DFT results

r²SCAN predicts that Ti11Hf31Bi2O88 in P1 has a volume per atom of 11.0 Å3/atom. r2SCAN+rVV10 predicts that Ga2YSr2S6F in P-421m has a volume per atom of 25.0 Å3/atom. r²SCAN predicts that CaCdBeSO4F4 in Pmma has a volume per atom of 13.1 Å3/atom. When Ni3K2S4 (Fddd) is measured, the volume is 20.80 Å³/atom (diffraction). r²SCAN predicts that Ni3K2S4 in Fmmm has a volume per atom of 20.9 Å3/atom. r²SCAN predicts that Nb3HfC3 in I4132 has a volume per atom of 13.0 Å3/atom. HSE gives V2Al3Pr3O12 in Ia-3d a volume per atom of 12.2 Å3/atom. r²SCAN gives Au4Li15 in I-43d a volume per atom of 16.4 Å3/atom. r²SCAN gives Ga2W2VB4 in Immm a volume per atom of 10.3 Å3/atom. r²SCAN predicts that TiZnGeO5 in Cc (spin polarisation off) has a volume per atom of 10.1 Å3/atom. r2SCAN+rVV10 gives NaLi2Sr8Cu2Si4Cl5 in R-3m a volume per atom of 25.6 Å3/atom. r2SCAN+U predicts that VMn6Si11O30 in P1 has a volume per atom of 9.8 Å3/atom. r²SCAN predicts that Dy15H4O15F11 in Cm has a volume per atom of 12.9 Å3/atom. r²SCAN gives LuGe2 in Cmmm a volume per atom of 20.2 Å3/atom. r²SCAN gives Co2BaSi2 in I4/mmm a volume per atom of 18.7 Å3/atom. GGA-PBEsol gives ordered inverse spinel magnesium orthotitanate a volume per atom of 10.7 Å3/atom. r2SCAN+U predicts that MnCuO3 in P-1 has a volume per atom of 9.7 Å3/atom. Measurements on Rb2WS4 (Pnma) find a volume of 29.87 Å³/atom (diffraction). HSE06+D3 gives rubidium tetrathiotungstate in P21/m a volume per atom of 28.8 Å3/atom. r²SCAN gives YHfAg6 in P4mm a volume per atom of 19.2 Å3/atom. r²SCAN predicts that CeCa2LiSeS3 in Amm2 has a volume per atom of 23.7 Å3/atom. r²SCAN gives IrMnTe4 in P2/m a volume per atom of 25.6 Å3/atom. r²SCAN predicts that Mn3BaO4 in Cccm has a volume per atom of 15.2 Å3/atom. r2SCAN+rVV10 gives BeZn3PoTe3 in R3m a volume per atom of 27.4 Å3/atom. vdW-DF3-opt2 gives BiBaTe2F in P21/m a volume per atom of 31.7 Å3/atom. r²SCAN gives Ga7Pd16Hf6 in Fm-3m a volume per atom of 16.0 Å3/atom.